Computed values

Calculations on La₂NiIrSi₂ (No. 44) with PBEsol yield a V/N of 20.4 Å³/atom.
With LDA, we obtain for La₂Sc₂Pb₂C (No. 139) a V/N of 24.4 Å³/atom.
With r²SCAN, we obtain for ScAl₄B (No. 191) a V/N of 15.6 Å³/atom.
With r²SCAN, we obtain for KC₂O₃F₃ (No. 1) a V/N of 14.5 Å³/atom.
With r2SCAN+rVV10, we obtain for RaHI (No. 129) a V/N of 30.8 Å³/atom.
With r²SCAN, we obtain for SrPt2Ag3 (P6/mmm) a V/N of 20.2 Å³/atom.
Calculations on Li₄Cd₃ZnP₄ (No. 115) with r²SCAN yield a V/N of 18.0 Å³/atom.
With rev-vdW-DF2, we obtain for MgGa₂Sb₂Te (No. 194) a V/N of 30.9 Å³/atom.
Calculations on TiOBr (Pmmn) with rev-vdW-DF2 yield a V/N of 17.9 Å³/atom. Experiment gives TiOBr (Pmmn) a volume of 18.77 Å³/atom (diffraction).
With r²SCAN, we obtain for CsGeI₃ (No. 160) a V/N of 44.6 Å³/atom. In the lab, CsGeI3 (R3m) shows a volume of 42.79 Å³/atom (293 K, diffraction).
With PBEsol, we obtain for LiAl(TeO₃)₂ (No. 156) a V/N of 13.2 Å³/atom.
With r²SCAN, we obtain for CaFeH₃ (No. 221) a V/N of 8.5 Å³/atom.
With r²SCAN, we obtain for Sr(SCN)2 (C2/m) a V/N of 20.6 Å³/atom. Measurements on Sr(SCN)2 (C2/c) find a volume of 19.12 Å³/atom (diffraction).
Calculations on AuCd (P-6m2) with r²SCAN yield a V/N of 19.1 Å³/atom. As measured, AuCd (Pm-3m) has a volume of 18.30 Å³/atom (diffraction).
Calculations on NaPtIn (P-62m) with PBE yield a V/N of 21.8 Å³/atom.
With PBEsol, we obtain for Zr2PN (P63/mmc) a V/N of 14.8 Å³/atom.
With r²SCAN, we obtain for RaAcTl2 (Amm2) a V/N of 40.8 Å³/atom.
With r²SCAN, we obtain for CsRbPb₂F₆ (No. 146) a V/N of 21.4 Å³/atom.
Calculations on NaLiCO3 (P63/m) with HSE06+D3 yield a V/N of 10.5 Å³/atom. Experimentally, NaLiCO3 (P1) has a volume of 10.78 Å³/atom (295 K, diffraction).
With PBEsol, we obtain for Hf₂BeSi (No. 38) a V/N of 16.0 Å³/atom.
Calculations on SrAg₂Tl (No. 74) with r²SCAN yield a V/N of 26.1 Å³/atom.
With r2SCAN+rVV10, we obtain for Li₄Br₃(ClO₂)₃ (No. 6) a V/N of 20.0 Å³/atom.
With r²SCAN, we obtain for LiPt₃Sn₂ (No. 191) a V/N of 19.8 Å³/atom.
With r2SCAN+rVV10, we obtain for RbAcS₂ (No. 166) a V/N of 32.5 Å³/atom.